First-principles data

Compound	Symmetry	Functional	Atomic volume [Å3/atom]	experimental value
cubic ZrO2	Fm-3m	DFT-LDA	10.6	volume 11.34 Å³/atom (diffraction)